Calculated properties

MnCo2Ge (Fm-3m), -1.5% biaxial strain in the (001) plane by r2SCAN+rVV10 => computed VBM–CBM gap 0.00 eV [experimental value: unstrained MnCo2Ge (L21 Heusler, Fm-3m): band gap 0 eV (metallic, no gap)]
RhCo2Al3 (P4/mmm) by LDA => computed VBM–CBM gap 0.00 eV
In3Al3NP5 (P3m1, no. 156), uniaxial strain ε = +1% along [1-100] by rMS-RPBEl => computed VBM–CBM gap 0.00 eV
Si3GeSn2 (I-4m2), +3% biaxial strain in the (001) plane, other dimensions held by HSE => computed VBM–CBM gap 0.52 eV